## Ga₅AlP₃As₃ (space group Pm)
SCAN results
remark: doubtful: it includes the strain energy of another functional's geometry
formation energy: -0.5 eV per atom

## calcium boride (space group Pm3̄m), (110) facet, film 8.8 angstroms in thickness
DFT-HSE06 results
calculated band gap: 0.0 eV
lab value: bulk CaB6 (cubic hexaboride, Pm-3m): band gap = 1.15 eV (single crystal, ARPES combined with RIXS and x-ray absorption)

## KB3H3 (space group Fm-3m), Cs substituting for K, 1 in 8
DFT-PBEsol results
calculated widest gap near the Fermi level: 4.692 eV
calculated gap between filled and empty levels: 4.692 eV

## InGaAlAs3 (space group Imm2), (100) surface, 8.3 Å film
TPSS results
remark: doubtful: it includes the strain energy of another functional's geometry
surface energy: 0.6 J/m²

## Cu₃TaSeS₃ (space group R3m)
DFT-r2SCAN results
static dielectric constant: 6

## LiCdPtSn (space group F4̄3m), (110) facet, film 4.6 angstroms in thickness
DFT-PBEsol results
remark: doubtful
density of states within about 0.2 eV of the Fermi level: 0.394 states/eV per atom

## ordered Sn₀.₂₅Si₀.₂₅Ge₀.₅ (space group R3m), (112̄0) facet, 6.2 Å slab, dangling bonds saturated with H
DFT-PBE results
ionization potential: 4.7 eV

## Co₃NiO₆ (space group R3)
DFT-PBEsol results
remark: doubtful: it includes the strain energy of another functional's geometry
energy of mixing from Ni2O3 and Co2O3 in the R-3c structure: 5.225 meV/atom

## digallium pentatelluride (space group I4/m), neutral H at an interstitial site, 28-site supercell, μ_Te at the Te-rich limit
DFT-r2SCAN results
formation energy: 1.3 eV

## rutile SnO2 (space group P42/mnm), N substituting for O, 1 in 32
MACE-MPA-0+D3(BJ) (machine-learned potential) results
substitution energy: 4.3 eV

## CdI2-type manganese diiodide
DFT-r2SCAN results
remark: not the ground state
net magnetic moment: 1.7 μB per atom

## chalcopyrite MgSnAs₂ (space group I4̄2d), (110) facet, film 6.5 angstroms in thickness
DFT-r2SCAN results
ionization potential: 5.3 eV